PrPt3B [P4mm] by DFT-r2SCAN => V/N 16.6 Å^3/atom [observed: volume 16.15 Å³/atom (diffraction)]
cesium platinum germanide CsPt$_{2}$Ge [R-3m, No. 166] by DFT-PBE => V/N 28.0 Å^3/atom